{"formula": "hexagonal La2O2S", "case": "neutral Va_S defect, 30-atom cell, from the pure elements", "xc": "DFT-PBEsol", "formation energy [eV]": 4.90}
{"formula": "In3NAs2", "sg": "I-4m2", "xc": "PET-MAD-S 1.6 (machine-learned potential)", "volume [Å³ per atom]": 23.4}
{"formula": "orthorhombic Sn2GeSi3N8", "sg": "Imm2", "case": "Ga_Si defect (4-fold site), 1 in 6", "xc": "PET-OMat-S (machine-learned potential)", "substitution energy [eV]": 1.57}
{"formula": "CsCl-type AuMg", "xc": "DFT-PBEsol", "volume [Å³ per atom]": 17.3, "experiment": "volume 17.48 Å³/atom (diffraction)"}
{"formula": "trigonal MgZnO2", "sg": "P3m1", "case": "Li_Zn defect, under +0.8% of biaxial strain in the (0001) plane, 1 in 9", "xc": "DFT-PBE", "remark": "doubtful: the moment doesn't fit the electron count, so bands are partly filled on this k-mesh", "net spin moment of the cell [μB]": 0.622, "largest spin moment on one atom [μB]": 0.056}
{"formula": "cubic Sc3AlN4", "sg": "Pm-3m", "xc": "DFT-PBEsol", "highest zone-centre vibration of the computed cell [cm⁻¹]": 563.5, "energy of mixing from ScN and AlN in the Fm-3m structure [meV/atom]": 117.0}
{"formula": "rock-salt BaTe", "sg": "Fm-3m", "case": "neutral Va_Ba defect, 32-atom cell, Te-rich", "xc": "DFT (LDA)", "formation energy [eV]": 2.64}
{"formula": "tetragonal KLaTi2O6", "sg": "I-42m", "xc": "DFT-PBE", "calculated smallest direct gap [eV]": 1.927}